Simulation summary

We ran r²SCAN+U on Li16Mn7VTe8O48 in R3 and found that its computed band gap is 0.54 eV.
When AsB32N31 in Imm2 is calculated with HSE06+D3, the computed band gap is 4.11 eV.
We ran HSE on CaCrMg14O16 in Pmmm and found that its computed band gap is 2.10 eV.
When BaCd8Hg15Mg8S32 in I-4 is calculated with HSEsol, the computed band gap is 1.71 eV.
When Ag2F7GaMg in Imma is calculated with r²SCAN, the computed band gap is 2.21 eV.
Experiment gives BeO (P63mc) a band gap of 10.59 eV (ground-state structure, not zinc-blende; at Γ). We ran HSE on beryllium oxide in P42/mnm and found that its computed band gap is 9.14 eV.
We ran HSE on CsSe3Sn in P-1 and found that its computed band gap is 1.89 eV.
When Ag16B8Ga7Se32Tl in I-4 is calculated with HSE, the computed band gap is 1.71 eV.
When AuGdTe2 in P3m1 is calculated with HSE, the computed band gap is 0.98 eV.
When Cu2HgSSe3Sn in Cm is calculated with HSE, the computed band gap is 0.41 eV.
When HgInPSe in R3m is calculated with HSE, the computed band gap is 0.60 eV.
When CsGaSe2-mC16 is calculated with DD-r²SCANH with spin-orbit coupling, the computed band gap is 4.40 eV.
When pyrochlore lutetium titanate in Fd-3m is calculated with r²SCAN, the computed band gap is 3.10 eV.
We ran HSE06 with spin-orbit coupling on Cu2CdGeTe2Se2 in C2 and found that its computed band gap is 0.66 eV.
When AlCNSi in Pmn21 is calculated with HSE, the computed band gap is 4.02 eV.
We ran r²SCAN on SrCd2 in Imma and found that its computed band gap is 0.00 eV.
We ran HSE on As7FeS8Si8 in P1 and found that its computed band gap is 0.86 eV.
We ran an optimally tuned hybrid with spin-orbit coupling on AsFMgSr in P4/nmm and found that its computed band gap is 2.52 eV.
We ran GGA-PBEsol on Ti2Ge3Si in C2221 and found that its computed band gap is 0.00 eV.
When Ba19Ga9N9 in C2/m is calculated with r²SCAN+rVV10, the computed band gap is 0.00 eV.
We ran DD-r²SCANH with spin-orbit coupling on B2GeO6Sr in R-3 and found that its computed band gap is 8.48 eV.
When spinel Al5MgNO7 in R3m is calculated with HSE, the computed band gap is 5.78 eV.
We ran HSE on Cd2SiTe4 in I-42m and found that its computed band gap is 2.26 eV.
We ran G0W0 with spin-orbit coupling on MgO4SnZn in P4122 and found that its computed band gap is 4.73 eV.
We ran r²SCAN+rVV10 on La3B2N4 in Immm and found that its computed band gap is 0.00 eV.
We ran r²SCAN on B2 RuGa in Pm-3m and found that its computed band gap is 0.00 eV.
When La4Pt3Te in Cmcm is calculated with HSE, the computed band gap is 0.00 eV.
When MgZn26O27 in F-43m is calculated with HSE, the computed band gap is 2.47 eV.
When GaP (F-43m) is measured, the band gap is 2.25 eV (p-type). We ran G0W0 with spin-orbit coupling on zinc-blende GaP in F-43m and found that its computed band gap is 2.39 eV.
When Cu3Ga3Se2Te4 in C2 is calculated with HSE, the computed band gap is 1.31 eV.
In experiments on CaSnO3 (Pnma), the band gap is 4.6 eV (powder, diffuse reflectance). We ran GW (G₀W₀@r²SCAN) on perovskite calcium stannate (start: r²SCAN) and found that its computed band gap is 4.78 eV.
When ordered Mg0.5Hg0.5Se in I-42d is calculated with HSE, the computed band gap is 1.66 eV.